| formula | symmetry | method | estimated Eu²⁺ 5d–4f emission energy [eV] |
|---|---|---|---|
| cubic SnHfSrBaO₆ | F4̄3m, No. 216 | an estimate of Eu²⁺'s light (r²SCAN+U ΔSCF and a learned potential's force constants, scaled to measurement) | 3.44 |